DFT results

## Ag1 Au2(001) (I4/mmm, tetragonal), 12.3 Å film
HSE results
theoretical band gap: 0.0 eV

## RbLiZnO2 (I-4m2), (100) surface, 5.2 Å film
HISS results
theoretical band gap: 2.9 eV

## P1 Ru1 Se1(010) (P21/c, monoclinic), 5.9 Å film
HSE results
theoretical band gap: 0.6 eV

## Ag2 Se1 Te2(100) (C2/m, monoclinic), 6.9 Å film
HSE results
theoretical band gap: 0.0 eV

## Fe1 Ga2 Y8(100) (C2/m, monoclinic), 8.5 Å film
HSE03 results
theoretical band gap: 0.0 eV

## LaLuO3 (R-3), (10-11) surface, 9.6 Å film
HSE results
theoretical band gap: 3.8 eV
experiment: LaLuO3 (Pnma): optical gap = 5.6 eV (at an unstated temperature, on a single crystal)

## Pd4 Rh1 (C2/m, monoclinic)
r²SCAN+rVV10 results
theoretical band gap: 0.0 eV

## La4Bi2AsN2 (C2/m)
GGA-PBEsol results
theoretical band gap: 0.0 eV

## La4 Se5 Sr1(110) (I4/mmm, tetragonal), 12.1 Å film
r²SCAN results
theoretical band gap: 0.0 eV

## Au1 Ta1, slab model of the (101) surface, about 8 Å thick ({221} on the underlying cubic axes)
r²SCAN results
theoretical band gap: 0.0 eV

## Ti3Ge (Cmcm)
BEEF-vdW results
theoretical band gap: 0.0 eV

## Bi2 Li3 Sm1(10-10) (P-3m1, trigonal), 8.1 Å film
GGA-PBEsol results
theoretical band gap: 0.0 eV

## Ge2PtSe2Te2 (C2/m), sheet, 3 layers
rVV10 results
theoretical band gap: 0.0 eV

## tolovkite (IrSbS) (P213)
revM11 results
theoretical band gap: 7.2 eV

## ordered Mg0.5Hg0.25Zn0.25S(11-20) (P3m1, trigonal), 9.9 Å film
GGA-PBEsol results
theoretical band gap: 1.8 eV

## La2In (Pnma), (010) surface, 11.1 Å film
r²SCAN results
theoretical band gap: 0.0 eV

## K1 Sb1 Sr1 (P63/mmc, hexagonal)
HSE results
theoretical band gap: 1.1 eV

## Sc5Si2Te2 (Cmce), (100) surface, 14.2 Å film
r²SCAN results
theoretical band gap: 0.0 eV

## Cr1 Rh3, slab model of the (100) surface, about 8 Å thick, with Ga for the outermost Cr
PBEsol+DMFT results
theoretical band gap: 0.0 eV

## CuCdAlS3 (Cm)
r²SCAN results
theoretical band gap: 1.1 eV

## MnRh3Ga2 (P-3m1)
HSE results
theoretical band gap: 0.0 eV

## Mo4 Nb1 Ti1(100) (Cmmm, orthorhombic), 8.9 Å film
HSE results
theoretical band gap: 0.0 eV

## FeIr2Pd (R-3m), (11-20) surface, 6.7 Å film
HSE results
theoretical band gap: 0.0 eV

## Au4 Ca2 Mg1 Sr1 (R-3m, rhombohedral)
r²SCAN results
theoretical band gap: 0.0 eV